First-principles data

| compound | space group | system | experiment | theory | remark | result |
|---|---|---|---|---|---|---|
| spinel CdIn2O4 | Fd-3m | copper on the indium site (Cu_{In}), site fraction 1/8 | - | PBEsol+U | - | theoretical widest gap near the Fermi level 0.716 eV; theoretical gap between filled and empty levels 0.716 eV |
| Na2CaP2O7 | P-1 | - | - | hybrid DFT (HSE06) | - | theoretical widest gap near the Fermi level 6.830 eV; theoretical gap between filled and empty levels 6.830 eV |
| Li3AlGa2O6 | C2/m | neutral lithium vacancy defect (Vac_{Li}) (site 2 of 2), supercell of 36 atoms | - | hybrid DFT (HSE06) | - | theoretical widest gap near the Fermi level 5.705 eV; theoretical gap between filled and empty levels 0.204 eV; net spin moment of the cell 1 μB; largest spin moment on one atom 0.164 μB |
| Ga3Al3PAs5 | P1 | - | - | HSE12 | - | theoretical widest gap near the Fermi level 2.263 eV; theoretical gap between filled and empty levels 2.263 eV |
| angelellite (Fe4As2O11) | P-1 | neutral O vacancy (site 2 of 6), 34-atom cell | - | hybrid DFT (HSE06) | not the ground state | theoretical widest gap near the Fermi level 2.377 eV; theoretical gap between filled and empty levels 2.377 eV; net spin moment of the cell 40 μB; largest spin moment on one atom 4.151 μB |
| Mg2CdHgSe4 | P3m1 | - | - | HISS | - | theoretical widest gap near the Fermi level 1.735 eV; theoretical gap between filled and empty levels 1.735 eV |
| Cu3PSe4 | Pmn21 | - | optical gap 1.4 eV (at room temperature, by diffuse reflectance, on a powder) | hybrid DFT (HSE06) | - | theoretical widest gap near the Fermi level 1.083 eV; theoretical gap between filled and empty levels 1.083 eV |
| MgZnSeTe | R3m | - | - | evGW0@r2SCAN | - | theoretical widest gap near the Fermi level 1.826 eV; theoretical gap between filled and empty levels 1.826 eV |
| Ga6As5Sb | P3m1 | - | - | hybrid DFT (HSE06) | - | theoretical widest gap near the Fermi level 0.403 eV; theoretical gap between filled and empty levels 0.403 eV |
| Al2CS | P-4m2 | Hg substituting for Al, 1 in 16 | - | HSEsol | doubtful | theoretical widest gap near the Fermi level 0.641 eV |
| Cd2HgSeTe2 | Cm | - | - | evGW0@r2SCAN | - | theoretical widest gap near the Fermi level 0.683 eV; theoretical gap between filled and empty levels 0.683 eV |
| La3Au3Bi4 | I-43d | cadmium on the gold site (Cd_{Au}), site fraction 1/12 | - | r2SCAN+D3(BJ) | - | theoretical widest gap near the Fermi level 0.504 eV; theoretical gap between filled and empty levels 0.000 eV |
| In2GaAl4P7 | Imm2 | neutral aluminum antisite on the indium site (Al_{In}), supercell of 28 atoms | - | HSEsol | - | theoretical widest gap near the Fermi level 1.980 eV; theoretical gap between filled and empty levels 1.980 eV |
| YSc4In3N8 | P2/m | - | - | DFT (r2SCAN) | - | theoretical widest gap near the Fermi level 1.458 eV; theoretical gap between filled and empty levels 1.458 eV |
| AcOH | R-3m | nitrogen on the oxygen site (N_{O}), site fraction 1/8 | - | TM | - | theoretical widest gap near the Fermi level 2.434 eV; theoretical gap between filled and empty levels 0.000 eV |
| GaAl3P2As2 | Amm2 | - | - | hybrid DFT (HSE06) | - | theoretical widest gap near the Fermi level 1.914 eV; theoretical gap between filled and empty levels 1.914 eV |
| Tl3Cu3Ta2S8 | P1 | - | - | hybrid DFT (HSE06) | - | theoretical widest gap near the Fermi level 2.883 eV; theoretical gap between filled and empty levels 2.883 eV |
| KRbU2O6 | Fm-3m | neutral rubidium vacancy defect (Vac_{Rb}), supercell of 40 atoms | - | HSEsol | doubtful | theoretical widest gap near the Fermi level 2.747 eV |
| Ba3SrTa2O9 | P-3m1 | iridium on the tantalum site (Ir_{Ta}), site fraction 1/4 | - | hybrid DFT (HSE06) | - | theoretical widest gap near the Fermi level 2.002 eV; theoretical gap between filled and empty levels 1.281 eV; net spin moment of the cell 2 μB; largest spin moment on one atom 1.013 μB |
| CuGaCl2I2 | P1 | Br substituting for Cl (site 1 of 2), 1 in 12 | - | GW (G0W0 from r2SCAN) | - | theoretical widest gap near the Fermi level 3.826 eV; theoretical gap between filled and empty levels 3.826 eV |
| spinel ZnGa2O4 | Fd-3m | C substituting for Zn, 1 in 4 | - | DD-RSH-CAM | doubtful | theoretical widest gap near the Fermi level 2.858 eV |
| chalcopyrite CdGeAs2 | I-42d | Zn substituting for Cd, 1 in 10 | undoped CdGeAs2 (I-42d): band gap 0.53 eV (0 K) | GW (G0W0 from r2SCAN) | - | theoretical widest gap near the Fermi level 0.407 eV; theoretical gap between filled and empty levels 0.407 eV |
| NaH3N2C2O3 | P21/m | phosphorus on the oxygen site (P_{O}) (site 1 of 3), site fraction 1/12 | - | HISS | - | theoretical widest gap near the Fermi level 2.229 eV; theoretical gap between filled and empty levels 2.229 eV; net spin moment of the cell 1 μB; largest spin moment on one atom 0.267 μB |
| CuAl3As2Se2 | P-4m2 | - | - | evGW0@r2SCAN | - | theoretical widest gap near the Fermi level 1.605 eV; theoretical gap between filled and empty levels 1.605 eV |
| CsC2N2I3 | Pmmn | oxygen on the nitrogen site (O_{N}), site fraction 1/8 | - | DD-RSH-CAM | doubtful | theoretical widest gap near the Fermi level 3.021 eV |
| AgGaTe2 | I-42d | - | band gap 1.32 eV (chalcopyrite, 298 K, direct) | hybrid DFT (HSE06) | - | theoretical widest gap near the Fermi level 1.178 eV; theoretical gap between filled and empty levels 1.178 eV |
| SrMgSe2 | R-3m | - | - | DD-r2SCANH | - | theoretical widest gap near the Fermi level 3.845 eV; theoretical gap between filled and empty levels 3.845 eV |
| LaPO4 | P6222 | - | LaPO4 (P21/c): band gap 8.7 eV | hybrid DFT (HSE06) | - | theoretical widest gap near the Fermi level 7.053 eV; theoretical gap between filled and empty levels 7.053 eV |
| WMo3STe7 | P1 | chlorine on the tellurium site (Cl_{Te}) (site 7 of 7), site fraction 1/28 | - | hybrid DFT (HSE06) | - | theoretical widest gap near the Fermi level 0.897 eV; theoretical gap between filled and empty levels 0.000 eV |
| delafossite AgInO2 | R-3m | - | optical gap 2.1 eV (from a Tauc plot, at an unstated temperature, by diffuse reflectance, on a powder) | sX-LDA | - | theoretical widest gap near the Fermi level 1.570 eV; theoretical gap between filled and empty levels 1.570 eV |
| InAl2NP2 | I-4m2 | - | - | DSH | - | theoretical widest gap near the Fermi level 1.090 eV; theoretical gap between filled and empty levels 1.090 eV |
| ilmenite-type MgGeO3 | R-3 | P substituting for O, 1 in 24 | undoped MgGeO3 (Pbca): optical gap 5.68 eV (polycrystal, 295 K, diffuse reflectance) | hybrid DFT (HSE06) | - | theoretical widest gap near the Fermi level 2.269 eV; theoretical gap between filled and empty levels 2.269 eV; net spin moment of the cell 1 μB; largest spin moment on one atom 0.422 μB |